First-principles data

Within PET-OMAD-S (machine-learned potential), TiSi (#65) is found to have a V/N of 14.1 Å3/atom. In experiments on In2Ge2O7 (C2/m) at ambient pressure, the volume is 12.73 Å³/atom (300 K, diffraction). Within MACE-MPA-0+D3(BJ) (machine-learned potential), cubic In2Ge2O7 (under 6 GPa pressure) is found to have a V/N of 10.4 Å3/atom. ZrReS4 (P-6m2) (+1% biaxial strain in the (0001) plane, other dimensions held) was studied in vdW-DF, where its density of states within about 0.2 eV of the Fermi energy equals 0.499 states/eV per atom. Within LDA, TiZrSiGe (#6) is found to have a min. Si–1NN distance of 2.468 angstrom and a maximum first-shell Si–neighbour separation r_max of 2.908 angstrom.